First-principles data

ScMnRuSi2 (scandium manganese ruthenium silicide) (I-4m2, tetragonal), (100) surface, 5.8 Å film by HSEsol → net magnetic moment μ 0.7 μB per atom
Co-Cu compound Co3Cu4 (R3m, rhombohedral) by r2SCAN meta-GGA → net magnetic moment μ 0.8 μB per atom
V2CrB6 (vanadium chromium boride) (P6/mmm, hexagonal) by HSE06 hybrid DFT → net magnetic moment μ 0.2 μB per atom
SrMn2F6 (C2/m), (010) surface, 6.1 Å film by r2SCAN meta-GGA (remark: not the ground state) → net magnetic moment μ 1.1 μB per atom
Fe-Pd-Cu compound FePd3Cu (Cmcm, orthorhombic) by PBEsol+SOC → net magnetic moment μ 0.8 μB per atom
inverse Heusler Fe2CoGe by DFT (PBEsol) → net magnetic moment μ 1.2 μB per atom; vs measured: saturation moment per atom 1.35 μB (polycrystal, 5 K, SQUID magnetometry at 5 T)
Mn-Au compound MnAu3 (P6_3/mmc, hexagonal), (0001) surface, 11.7 Å film by optPBE-vdW (remark: not the ground state) → net magnetic moment μ 1.1 μB per atom
Co4PtNi2 (R3m), (11-20) surface, 3.8 Å film by r2SCAN meta-GGA → net magnetic moment μ 1.4 μB per atom
MnCu2Al Heusler alloy (110) surface (Fm-3m, cubic), 4.1 Å film by DFT-LDA → net magnetic moment μ 1.0 μB per atom
CuMnBiSe3 (copper manganese bismuth selenide) (P2_1/m, monoclinic), (010) surface, 7.9 Å film by r2SCAN meta-GGA (remark: not the ground state) → net magnetic moment μ 0.8 μB per atom
perovskite YRuO3 (100) surface, 11.6 Å film by DFT (PBEsol) → net magnetic moment μ 0.0 μB per atom
Y-Fe-Al compound Y2FeAl6 (Fm-3m, cubic) by r2SCAN meta-GGA (remark: doubtful) → net magnetic moment μ 0.2 μB per atom
Mg-Mn-Au compound MgMnAu2 (Fm-3m, cubic) by DFT (PBEsol) → net magnetic moment μ 1.0 μB per atom
Ti-Mo-Co compound Ti3Mo2Co (P4/mmm, tetragonal) by r2SCAN meta-GGA → net magnetic moment μ 0.0 μB per atom
Co-In compound CoIn5 (I4/mcm, tetragonal), (100) surface, 3.5 Å film by HSE06 hybrid DFT (remark: doubtful) → net magnetic moment μ 0.2 μB per atom
Pt-Ni-Au compound Pt4NiAu (P4/mmm, tetragonal), (101) surface, 10.7 Å film by r2SCAN+rVV10 → net magnetic moment μ 0.3 μB per atom
Mn-Pt-Zn compound MnPt2Zn8 (Immm, orthorhombic), (010) surface, 10.5 Å film by r2SCAN meta-GGA (remark: not the ground state) → net magnetic moment μ 0.4 μB per atom
paramontroseite vanadium dioxide (100) surface, 9.3 Å film by DFT (PBEsol) → net magnetic moment μ 0.3 μB per atom
MnFeSi2 (manganese iron silicide) (P2_1, monoclinic), (100) surface, 8.9 Å film by r2SCAN meta-GGA → net magnetic moment μ 1.0 μB per atom
Cr-Fe-Al compound Cr4FeAl6 (Immm, orthorhombic) by DFT (PBEsol) (remark: not the ground state) → net magnetic moment μ 1.0 μB per atom
Co-Ga compound Co5Ga (C2/m, monoclinic) by DFT-LDA → net magnetic moment μ 1.1 μB per atom
FeAuSb4 (iron gold antimonide) (P2_1/c, monoclinic), (010) surface, 12.8 Å film by DFT (PBEsol) → net magnetic moment μ 0.1 μB per atom
Fe-Pd-Ni compound Fe3PdNi6 (P2_1/m, monoclinic), (001) surface, 8.2 Å film by HSE06 hybrid DFT → net magnetic moment μ 1.5 μB per atom
Ba2La2CoTe2O12 (R-3, rhombohedral) by LDA+U → net magnetic moment μ 0.2 μB per atom; vs measured: saturation moment per atom 0.1105 μB (powder, in a saturating field, 1.3 K, pulsed-field magnetisation)